Calculated properties

[r2SCAN] Au2SnY2 (No. 136): r2SCAN electron-phonon resistivity at 300 K in the lowest-resistivity direction = 30.32 uOhm cm, ratio of the largest to the smallest principal resistivity calculated with r2SCAN = 1.84, phonon-limited resistivity at 77 K from the Ziman formula (r2SCAN) = 9.56 uOhm cm, phonon-limited temperature coefficient of resistivity α (r2SCAN, 300 K) = 0.342 % per K, Drude momentum relaxation time at T = 300 K calculated with r²SCAN = 10.3 fs, intraband plasma energy at the r2SCAN level = 3.31 eV
[r2SCAN] CeMg2Si2-type As2BaPd2: r2SCAN electron-phonon resistivity at 300 K in the lowest-resistivity direction = 22.96 uOhm cm, ratio of the largest to the smallest principal resistivity calculated with r2SCAN = 2.24, phonon-limited resistivity at 77 K from the Ziman formula (r2SCAN) = 5.71 uOhm cm, phonon-limited temperature coefficient of resistivity α (r2SCAN, 300 K) = 0.347 % per K, Drude momentum relaxation time at T = 300 K calculated with r²SCAN = 9.6 fs, intraband plasma energy at the r2SCAN level = 4.25 eV
[r2SCAN] CuSrZn2 (No. 166): r2SCAN electron-phonon resistivity at 300 K in the lowest-resistivity direction = 12.67 uOhm cm, ratio of the largest to the smallest principal resistivity calculated with r2SCAN = 6.48, phonon-limited resistivity at 77 K from the Ziman formula (r2SCAN) = 3.79 uOhm cm, phonon-limited temperature coefficient of resistivity α (r2SCAN, 300 K) = 0.343 % per K, Drude momentum relaxation time at T = 300 K calculated with r²SCAN = 7.6 fs, intraband plasma energy at the r2SCAN level = 6.04 eV
[r2SCAN] Ca2NNa5 (No. 166): r2SCAN electron-phonon resistivity at 300 K in the lowest-resistivity direction = 3.49 uOhm cm, ratio of the largest to the smallest principal resistivity calculated with r2SCAN = 31.72, phonon-limited resistivity at 77 K from the Ziman formula (r2SCAN) = 0.92 uOhm cm, phonon-limited temperature coefficient of resistivity α (r2SCAN, 300 K) = 0.359 % per K, Drude momentum relaxation time at T = 300 K calculated with r²SCAN = 45.5 fs, intraband plasma energy at the r2SCAN level = 4.57 eV
[r2SCAN] GaSn9 (No. 82): r2SCAN electron-phonon resistivity at 300 K in the lowest-resistivity direction = 29.28 uOhm cm, ratio of the largest to the smallest principal resistivity calculated with r2SCAN = 1.01, phonon-limited resistivity at 77 K from the Ziman formula (r2SCAN) = 5.16 uOhm cm, phonon-limited temperature coefficient of resistivity α (r2SCAN, 300 K) = 0.356 % per K, Drude momentum relaxation time at T = 300 K calculated with r²SCAN = 15.2 fs, intraband plasma energy at the r2SCAN level = 3.31 eV
[r2SCAN] B8Hf3SnTi2 (No. 156): r2SCAN electron-phonon resistivity at 300 K in the lowest-resistivity direction = 8.65 uOhm cm, ratio of the largest to the smallest principal resistivity calculated with r2SCAN = 2.19, phonon-limited resistivity at 77 K from the Ziman formula (r2SCAN) = 1.11 uOhm cm, phonon-limited temperature coefficient of resistivity α (r2SCAN, 300 K) = 0.445 % per K, Drude momentum relaxation time at T = 300 K calculated with r²SCAN = 33.7 fs, intraband plasma energy at the r2SCAN level = 3.71 eV
[r2SCAN] ScHfOsIr (F-43m): r2SCAN electron-phonon resistivity at 300 K in the lowest-resistivity direction = 11.32 uOhm cm, ratio of the largest to the smallest principal resistivity calculated with r2SCAN = 1.00, phonon-limited resistivity at 77 K from the Ziman formula (r2SCAN) = 1.66 uOhm cm, phonon-limited temperature coefficient of resistivity α (r2SCAN, 300 K) = 0.367 % per K, τ_Drude(300 K) = 82.7 fs, intraband plasma energy at the r2SCAN level = 2.29 eV
[r2SCAN] C15 Al2Ca: r2SCAN electron-phonon resistivity at 300 K in the lowest-resistivity direction = 10.12 uOhm cm, ratio of the largest to the smallest principal resistivity calculated with r2SCAN = 1.00, phonon-limited resistivity at 77 K from the Ziman formula (r2SCAN) = 0.99 uOhm cm, phonon-limited temperature coefficient of resistivity α (r2SCAN, 300 K) = 0.389 % per K, Drude momentum relaxation time at T = 300 K calculated with r²SCAN = 13.4 fs, intraband plasma energy at the r2SCAN level = 6.01 eV
[r2SCAN] HfInNSc (No. 187): r2SCAN electron-phonon resistivity at 300 K in the lowest-resistivity direction = 9.45 uOhm cm, ratio of the largest to the smallest principal resistivity calculated with r2SCAN = 13.84, phonon-limited resistivity at 77 K from the Ziman formula (r2SCAN) = 1.80 uOhm cm, phonon-limited temperature coefficient of resistivity α (r2SCAN, 300 K) = 0.399 % per K, Drude momentum relaxation time at T = 300 K calculated with r²SCAN = 22.4 fs, intraband plasma energy at the r2SCAN level = 3.99 eV
[r2SCAN] Ir8Lu3MgSc4 (No. 47): r2SCAN electron-phonon resistivity at 300 K in the lowest-resistivity direction = 2.57 uOhm cm
[r2SCAN] TaNb2Sn (Ama2): r2SCAN electron-phonon resistivity at 300 K in the lowest-resistivity direction = 151.03 uOhm cm, ratio of the largest to the smallest principal resistivity calculated with r2SCAN = 1.18, phonon-limited resistivity at 77 K from the Ziman formula (r2SCAN) = 30.88 uOhm cm, phonon-limited temperature coefficient of resistivity α (r2SCAN, 300 K) = 0.351 % per K, Drude momentum relaxation time at T = 300 K calculated with r²SCAN = 2.5 fs, intraband plasma energy at the r2SCAN level = 3.46 eV
[r2SCAN] V4Re3Os (Im-3m): r2SCAN electron-phonon resistivity at 300 K in the lowest-resistivity direction = 15.75 uOhm cm, ratio of the largest to the smallest principal resistivity calculated with r2SCAN = 1.00, phonon-limited resistivity at 77 K from the Ziman formula (r2SCAN) = 1.49 uOhm cm, phonon-limited temperature coefficient of resistivity α (r2SCAN, 300 K) = 0.396 % per K, Drude momentum relaxation time at T = 300 K calculated with r²SCAN = 15.3 fs, intraband plasma energy at the r2SCAN level = 4.50 eV
[r2SCAN] C4HfNNb4 (No. 139): r2SCAN electron-phonon resistivity at 300 K in the lowest-resistivity direction = 30.60 uOhm cm, ratio of the largest to the smallest principal resistivity calculated with r2SCAN = 1.96, phonon-limited resistivity at 77 K from the Ziman formula (r2SCAN) = 4.96 uOhm cm, phonon-limited temperature coefficient of resistivity α (r2SCAN, 300 K) = 0.399 % per K, Drude momentum relaxation time at T = 300 K calculated with r²SCAN = 3.1 fs, intraband plasma energy at the r2SCAN level = 6.56 eV
[r2SCAN] rock-salt ZrN (Fm-3m): r2SCAN electron-phonon resistivity at 300 K in the lowest-resistivity direction = 14.20 uOhm cm, ratio of the largest to the smallest principal resistivity calculated with r2SCAN = 1.00, phonon-limited resistivity at 77 K from the Ziman formula (r2SCAN) = 1.37 uOhm cm, phonon-limited temperature coefficient of resistivity α (r2SCAN, 300 K) = 0.421 % per K, Drude momentum relaxation time at T = 300 K calculated with r²SCAN = 4.4 fs, intraband plasma energy at the r2SCAN level = 8.90 eV [measured: ZrN (Fm-3m): plasma energy 8.07 eV (film, 295 K, Drude-Lorentz fit to published optical spectra)]
[r2SCAN] Ni2Pr (No. 227): r2SCAN electron-phonon resistivity at 300 K in the lowest-resistivity direction = 22.64 uOhm cm
[r2SCAN] Ir4LuSc3 (No. 229): r2SCAN electron-phonon resistivity at 300 K in the lowest-resistivity direction = 3.42 uOhm cm, ratio of the largest to the smallest principal resistivity calculated with r2SCAN = 1.00, phonon-limited resistivity at 77 K from the Ziman formula (r2SCAN) = 0.56 uOhm cm, phonon-limited temperature coefficient of resistivity α (r2SCAN, 300 K) = 0.365 % per K, τ_Drude(300 K) = 105.9 fs, intraband plasma energy at the r2SCAN level = 3.67 eV
[r2SCAN] MgZr3N4 (P63/mmc): r2SCAN electron-phonon resistivity at 300 K in the lowest-resistivity direction = 69.31 uOhm cm, ratio of the largest to the smallest principal resistivity calculated with r2SCAN = 1.10, phonon-limited resistivity at 77 K from the Ziman formula (r2SCAN) = 4.12 uOhm cm, phonon-limited temperature coefficient of resistivity α (r2SCAN, 300 K) = 0.489 % per K, Drude momentum relaxation time at T = 300 K calculated with r²SCAN = 25.6 fs, intraband plasma energy at the r2SCAN level = 1.63 eV
[r2SCAN] B6Sc2W (No. 166): r2SCAN electron-phonon resistivity at 300 K in the lowest-resistivity direction = 10.39 uOhm cm, ratio of the largest to the smallest principal resistivity calculated with r2SCAN = 1.23, phonon-limited resistivity at 77 K from the Ziman formula (r2SCAN) = 0.97 uOhm cm, phonon-limited temperature coefficient of resistivity α (r2SCAN, 300 K) = 0.480 % per K, Drude momentum relaxation time at T = 300 K calculated with r²SCAN = 48.6 fs, intraband plasma energy at the r2SCAN level = 2.91 eV
[r2SCAN] SeTe2Y (No. 63): r2SCAN electron-phonon resistivity at 300 K in the lowest-resistivity direction = 12.35 uOhm cm, ratio of the largest to the smallest principal resistivity calculated with r2SCAN = 390.19, phonon-limited resistivity at 77 K from the Ziman formula (r2SCAN) = 3.83 uOhm cm, phonon-limited temperature coefficient of resistivity α (r2SCAN, 300 K) = 0.347 % per K, Drude momentum relaxation time at T = 300 K calculated with r²SCAN = 6.0 fs, intraband plasma energy at the r2SCAN level = 6.48 eV
[r2SCAN] BeLiNiSi (No. 216): r2SCAN electron-phonon resistivity at 300 K in the lowest-resistivity direction = 8.22 uOhm cm, ratio of the largest to the smallest principal resistivity calculated with r2SCAN = 1.00, phonon-limited resistivity at 77 K from the Ziman formula (r2SCAN) = 0.69 uOhm cm, phonon-limited temperature coefficient of resistivity α (r2SCAN, 300 K) = 0.422 % per K, Drude momentum relaxation time at T = 300 K calculated with r²SCAN = 11.5 fs, intraband plasma energy at the r2SCAN level = 7.20 eV
[r2SCAN] GeH2SiTb2 (No. 38): r2SCAN electron-phonon resistivity at 300 K in the lowest-resistivity direction = 15.46 uOhm cm, ratio of the largest to the smallest principal resistivity calculated with r2SCAN = 2.21, phonon-limited resistivity at 77 K from the Ziman formula (r2SCAN) = 3.49 uOhm cm, phonon-limited temperature coefficient of resistivity α (r2SCAN, 300 K) = 0.414 % per K, Drude momentum relaxation time at T = 300 K calculated with r²SCAN = 18.2 fs, intraband plasma energy at the r2SCAN level = 3.40 eV
[r2SCAN] B2Os (No. 194): r2SCAN electron-phonon resistivity at 300 K in the lowest-resistivity direction = 28.70 uOhm cm, ratio of the largest to the smallest principal resistivity calculated with r2SCAN = 2.45, phonon-limited resistivity at 77 K from the Ziman formula (r2SCAN) = 6.77 uOhm cm, phonon-limited TCR at 300 K = 0.395 % per K, Drude momentum relaxation time at T = 300 K calculated with r²SCAN = 7.1 fs, intraband plasma energy at the r2SCAN level = 3.81 eV
[r2SCAN] B6NbScTi (No. 194): r2SCAN electron-phonon resistivity at 300 K in the lowest-resistivity direction = 7.21 uOhm cm
[r2SCAN] Al9Co2Sr (No. 141): r2SCAN electron-phonon resistivity at 300 K in the lowest-resistivity direction = 38.74 uOhm cm